At the vdW-DF2 level, Sn2(BF4)Cl3 in P31m shows a V/N of 20.7 Å^3/atom. At the r²SCAN level, Li3RaHg2 in P6/mmm shows a V/N of 26.0 Å^3/atom. At the r²SCAN level, RuB in Cmcm shows a V/N of 9.6 Å^3/atom. Measurements on MoF3 (R-3c) find a volume of 14.10 Å³/atom (diffraction). At the HSE06 level, MoF3 in R-3c shows a V/N of 15.7 Å^3/atom. Measurements on AgBr (Fm-3m) find a volume of 24.04 Å³/atom (diffraction). At the r²SCAN level, AgBr in Cmcm shows a V/N of 23.2 Å^3/atom. At the r²SCAN level, CaMg5Pd2 in Amm2 shows a V/N of 21.4 Å^3/atom. According to r²SCAN, Cr2Ti2CN3 in I4/mmm has a V/N of 9.3 Å^3/atom. At the r²SCAN level, ZnIn2Te4 in I-42m shows a V/N of 34.5 Å^3/atom. When CdSe (P63mc) is measured, the volume is 28.05 Å³/atom (diffraction). According to r²SCAN+rVV10, zincblende CdSe in F-43m has a V/N of 28.4 Å^3/atom. According to r²SCAN, Na2AlSi in P4/nmm has a V/N of 24.8 Å^3/atom. At the r²SCAN+rVV10 level, KBe2Br3Cl2 in C2 shows a V/N of 24.9 Å^3/atom. At the r²SCAN level, Ru2NbIn in Fm-3m shows a V/N of 15.9 Å^3/atom.